In the lab, unstrained SnO2 (P42/mnm) shows a volume of 11.92 Å³/atom (diffraction).
Task: estimate the DFT-LDA result for tetragonal rutile SnO2 (+1% biaxial strain in the (001) plane).
Answer: cell volume per atom 12.1 A^3/atom

Q: What does GGA-PBEsol give for a sheet of HAlO2 (-1.2% uniaxial strain in its plane, at right angles to a shortest lattice vector)?
A: The E_vac − E_VBM is 5.69 eV.

Task: estimate the GGA-PBEsol result for MgZn4CdS6 (C2).
Answer: me* 0.18 m_0

Q: What does vdW-DF give for Sr2ScTaO6 (Amm2) (+1.8% shear strain between [001] and [100]) (remark: doubtful)?
A: The hole effective mass mh* harmonically averaged over directions is 1.496 m_0.

Experimentally, unstrained Na2PtO2 (Immm) has a volume of 13.71 Å³/atom (diffraction).
Task: estimate the PET-OMAD-S (machine-learned potential) result for Na2PtO2 (Immm) (-2.4% biaxial strain in the (001) plane).
Answer: cell volume per atom 13.3 A^3/atom

Q: What does HSE06@PBE give for LiAuS2 (P1)?
A: The computed band gap Eg is 0.89 eV.

Task: estimate the GGA-PBEsol result for Pt3CuAl4 (R3).
Answer: mass density 11.08 g/cm³, ⟨dNN⟩ 2.554 Å, lattice parameter along the a axis 6.843 Å, c 8.390 Å and mean distance d_avg of the 7 nearest atoms from the Cu site 2.594 Å

Task: estimate the GGA-PBE result for ordered SnSe0.75S0.25 (Pm-3m) (on the lattice of Pb4Se3S) (remark: without LO-TO splitting).
Answer: highest phonon wavenumber at q = 0 (without LO–TO splitting) 89 cm^-1

Experimentally, NaNbO3 (Pbcm) has a band gap of 3.28 eV (approximate).
Q: What does HSE give for NaNbO3 (R3m)?
A: The computed band gap Eg is 3.68 eV.

Task: estimate the WC result for SnSi4C3Ge2 (R3m).
Answer: cell volume per atom 15.5 A^3/atom

Task: estimate the PW91 result for Ge2N2O (Cmc21).
Answer: hole effective mass mh* harmonically averaged over directions 1.492 m_0

Task: estimate the vdW-DF-C09 result for Li7Pb2 (Cmmm) (+1.5% uniaxial strain along [100], other dimensions held).
Answer: average DOS within approximately ±0.4 eV of the Fermi level 0.204 states/eV per atom

Q: What does LDA (VWN) give for TaReS2Se2 (P3m1)?
A: The average DOS within approximately ±0.2 eV of the Fermi level is 0.730 states/eV per atom and the highest spin magnetic moment among all atomic sites is 0.000 μ_B.

Q: What does GGA-PBEsol give for MgGa2GeN4 (Pmm2)?
A: The lattice parameter along the a axis is 3.184 Å, the b is 6.484 Å, the c is 4.508 Å, the mass density is 5.217 g/cm³, the ⟨dNN⟩ is 1.886 Å and the shortest N–X distance (X in the first shell) is 1.839 Å.

Q: What does GGA-PBE give for TiCuAl2 (R3m)?
A: The average DOS within approximately ±0.2 eV of the Fermi level is 0.575 states/eV per atom.

Task: estimate the DFT-LDA result for Pd3Sn (P-6m2).
Answer: mass density 11.28 g/cm³, ⟨dNN⟩ 2.681 Å, lattice parameter along the a axis 2.996 Å, c 8.290 Å and mean distance d_avg of the 12 nearest atoms from the Pd site 2.854 Å

Task: estimate the GLLB-SC result for BN (P63/mmc) (-0.5% biaxial strain in the (0001) plane) (remark: doubtful).
Answer: hole effective mass mh* harmonically averaged over directions 1.653 m_0

In experiments on Bi (phase not stated) at ambient pressure, the highest zone-centre phonon is 97 cm⁻¹ (single crystal, A1g mode, Raman spectroscopy).
Task: estimate the DFT-LDA result for Bi (P4/nmm) (at 3 GPa) (remark: without LO-TO splitting).
Answer: highest phonon wavenumber at q = 0 (without LO–TO splitting) 73 cm^-1

Q: What does PET-MAD-S 1.6 (machine-learned potential) give for Li3ZnSn (R3m) (+3.6% uniaxial strain along [0001])?
A: The E(ε) − E(0) is 5.381 meV atom⁻¹ and the uniaxial stress (tension positive) is 2.700 GPa.

Task: estimate the GGA-PBEsol result for SrIn2Ag (P4/mmm) (+3% uniaxial strain along [100]).
Answer: cell volume per atom 25.0 A^3/atom

Task: estimate the GGA-PBE result for RuRh (C2) (+0.5% biaxial strain in the (010) plane).
Answer: average DOS within approximately ±0.2 eV of the Fermi level 0.992 states/eV per atom

Q: What does DFT-LDA give for Mg2TiGeO6 (R3)?
A: The enthalpy of formation is -2.95 eV/atom.

Task: estimate the HSE06@PBE result for ordered Ga1.5Al0.5BP3 (Cm).
Answer: computed band gap Eg 1.58 eV

In the lab, Y2O3 (Ia-3) shows a volume of 14.87 Å³/atom (diffraction).
Q: What does PET-MAD-S 1.6 (machine-learned potential) give for cubic Y2O3?
A: The cell volume per atom is 15.0 A^3/atom.

Task: estimate the PBE+D3(BJ) result for MoReSn2S8 (P3m1) (+3% biaxial strain in the (0001) plane, other dimensions held).
Answer: ⟨dNN⟩ 2.530 Å, shortest Re–X distance (X in the first shell) 2.448 Å and largest Re–ligand distance in the first coordination shell 2.449 Å

Task: estimate the HSE06@PBE result for B4SbP3 (P-43m) (+2% biaxial strain in the (110) plane).
Answer: computed band gap Eg 1.39 eV

Task: estimate the GGA-PBE result for Sn (Pm-3m).
Answer: ⟨dNN⟩ 3.081 Å, lattice parameter along the a axis 3.081 Å and mean distance d_avg of the 3 nearest atoms from the Sn site 3.081 Å

Task: estimate the GGA-PBEsol result for HgGaTe2 (R-3m) (on the lattice of InGaTe2).
Answer: ⟨dNN⟩ 2.954 Å and mean distance d_avg of the 6 nearest atoms from the Hg site 3.077 Å

Task: estimate the GGA-PBEsol result for WS3 (P4/mbm).
Answer: cell volume per atom 31.5 A^3/atom

Task: estimate the PET-OMat-S (machine-learned potential) result for BeAu2 (I4/mmm).
Answer: cell volume per atom 14.6 A^3/atom

Experiment gives Co2C (Pnnm) a volume of 9.38 Å³/atom (diffraction).
Task: estimate the GGA-PBE result for Co2C (Pnnm).
Answer: cell volume per atom 9.1 A^3/atom

Task: estimate the MACE-MPA-0 (machine-learned potential) result for ordered Zr0.5Hf0.5O2 (P4/mmm).
Answer: cell volume per atom 11.2 A^3/atom